DFT results

PET-OMat-S (machine-learned potential) predicts that HfSi3Ti2V2 (Pmmm, #47) (remark: without LO-TO splitting) has a highest-frequency Γ mode without LO–TO splitting of 383 cm^-1. SevenNet-0 (machine-learned potential) gives GeSi5 (Pmma, #51) (under 3 GPa pressure) (remark: without LO-TO splitting) a highest-frequency Γ mode without LO–TO splitting of 414 cm^-1. vdW-DF-cx predicts that wurtzite InN (P63mc) (+3% biaxial strain in the (0001) plane) (remark: without LO-TO splitting) has a highest-frequency Γ mode without LO–TO splitting of 514 cm^-1. As measured, InN (F-43m) has a highest zone-centre phonon of 457 cm⁻¹ (film, Raman scattering). PET-OMat-S (machine-learned potential) gives AlCoNi2 (R3m, #160) (remark: without LO-TO splitting) a highest-frequency Γ mode without LO–TO splitting of 357 cm^-1. DFT (PBE) gives Si5Sn (P31m, #157) (remark: without LO-TO splitting) a highest-frequency Γ mode without LO–TO splitting of 489 cm^-1. DFT (PBEsol) gives anti-Ruddlesden-Popper Sr4Sb2O (I4/mmm) (+6.75% shear strain between [100] and [001]) (remark: without LO-TO splitting) a highest-frequency Γ mode without LO–TO splitting of 302 cm^-1. PET-OMAD-S (machine-learned potential) predicts that In4S5Se (C2, #5) (uniaxial strain ε = -0.5% along [100]) (remark: without LO-TO splitting) has a highest-frequency Γ mode without LO–TO splitting of 328 cm^-1. PET-MAD-S 1.6 (machine-learned potential) predicts that PbSSeZn (R3m, #160) (remark: without LO-TO splitting) has a highest-frequency Γ mode without LO–TO splitting of 298 cm^-1. PET-OMat-S (machine-learned potential) gives C4ErSc (Pmmm, #47) (remark: without LO-TO splitting) a highest-frequency Γ mode without LO–TO splitting of 945 cm^-1. DFT (PBEsol) predicts that As2HgO6 (P-31m, #162) (+0.75% isotropic strain within the (0001) plane) (remark: without LO-TO splitting) has a highest-frequency Γ mode without LO–TO splitting of 699 cm^-1. DFT (PBEsol) predicts that TiW (Pm-3m) (-1.2% uniaxial strain along [111]) (remark: without LO-TO splitting) has a highest-frequency Γ mode without LO–TO splitting of 254 cm^-1. PET-OMat-S (machine-learned potential) gives a sheet of WMoS2Se2 (+0.75% biaxial strain in its plane) (remark: without LO-TO splitting) a highest-frequency Γ mode without LO–TO splitting of 393 cm^-1. SevenNet-l3i5 (machine-learned potential) predicts that Ag2Co2MgMn (P21/m, #11) (remark: without LO-TO splitting) has a highest-frequency Γ mode without LO–TO splitting of 299 cm^-1. PET-OMAD-S (machine-learned potential) predicts that Hg5S4Se (R3m, #160) (remark: without LO-TO splitting) has a highest-frequency Γ mode without LO–TO splitting of 277 cm^-1. MACE-MPA-0 (machine-learned potential) gives LiCrAsBr (P3m1) (remark: without LO-TO splitting) a highest-frequency Γ mode without LO–TO splitting of 265 cm^-1. SevenNet-0 (machine-learned potential) gives B2 CoTi (remark: without LO-TO splitting) a highest-frequency Γ mode without LO–TO splitting of 147 cm^-1. MACE-MPA-0 (machine-learned potential) predicts that La2O6RuSc (I4/m, #87) (remark: without LO-TO splitting) has a highest-frequency Γ mode without LO–TO splitting of 652 cm^-1. PET-OMat-S (machine-learned potential) predicts that a sheet of WMoTe4 (-1.6% biaxial strain in its plane) (remark: without LO-TO splitting) has a highest-frequency Γ mode without LO–TO splitting of 283 cm^-1. SevenNet-l3i5 (machine-learned potential) gives HfN3TiV (P3m1, #156) (remark: without LO-TO splitting) a highest-frequency Γ mode without LO–TO splitting of 557 cm^-1. PBEsol+D3 predicts that AsMg2RbSe (I-4m2, #119) (-1% isotropic strain within the (001) plane) (remark: without LO-TO splitting) has a highest-frequency Γ mode without LO–TO splitting of 330 cm^-1. MACE-MPA-0 (machine-learned potential) predicts that ruthenium (-2.4% isotropic strain within the (11-20) plane) (remark: without LO-TO splitting) has a highest-frequency Γ mode without LO–TO splitting of 257 cm^-1. PET-OMat-S (machine-learned potential) gives Ba3O7Pb2 (I4/mmm, #139) (remark: without LO-TO splitting) a highest-frequency Γ mode without LO–TO splitting of 547 cm^-1. MACE-MPA-0 (machine-learned potential) gives C2CuInO6 (R-3, #148) (remark: without LO-TO splitting) a highest-frequency Γ mode without LO–TO splitting of 1331 cm^-1. SevenNet-0 (machine-learned potential) gives Mg3Na2P2S (P4/mmm) (-1.6% biaxial strain in the (001) plane) (remark: without LO-TO splitting) a highest-frequency Γ mode without LO–TO splitting of 367 cm^-1. MS2 gives CsCl (Pm-3m) (remark: without LO-TO splitting) a highest-frequency Γ mode without LO–TO splitting of 93 cm^-1. When CsCl (Pm-3m) is measured, the highest zone-centre phonon is 101 cm⁻¹ (film, far-infrared transmission). DFT (PBE) predicts that Al2AsP (P3m1) (remark: without LO-TO splitting) has a highest-frequency Γ mode without LO–TO splitting of 404 cm^-1. CHGNet 0.3.0 (machine-learned potential) gives lead telluride (P63/mmc, #194) (-3% isotropic strain within the (0001) plane) (remark: without LO-TO splitting) a highest-frequency Γ mode without LO–TO splitting of 74 cm^-1. In the lab, unstrained PbTe (rocksalt, Fm-3m) shows a highest zone-centre phonon of 31.46 cm⁻¹ (296 K, inelastic neutron scattering). DFT (PBEsol) gives rhombohedral Sb (R-3m) (+4.5% shear strain between [0001] and [1-100]) (remark: without LO-TO splitting) a highest-frequency Γ mode without LO–TO splitting of 134 cm^-1. As measured, unstrained Sb (R-3m) has a highest zone-centre phonon of 150.8 cm⁻¹ (single crystal, 290 K, femtosecond pump-probe reflectivity). MACE-MPA-0+D3(BJ) (machine-learned potential) gives CuAu-ordered AlGaN2 (-1% isotropic strain within the (001) plane) (remark: without LO-TO splitting) a highest-frequency Γ mode without LO–TO splitting of 726 cm^-1. PBE+rVV10L gives CRu3Zr (Pm-3m, #221) (under 2 GPa pressure) (remark: without LO-TO splitting) a highest-frequency Γ mode without LO–TO splitting of 536 cm^-1. DFT (PBE) gives MoN2Ti (P-6m2, #187) (under 6 GPa pressure) (remark: without LO-TO splitting) a highest-frequency Γ mode without LO–TO splitting of 597 cm^-1. PET-OMat-S (machine-learned potential) gives sulfur (P3121, #152) (remark: without LO-TO splitting) a highest-frequency Γ mode without LO–TO splitting of 488 cm^-1. In experiments on S (Fddd), the highest zone-centre phonon is 476.8 cm⁻¹ (vibrational spectroscopy below 20 K).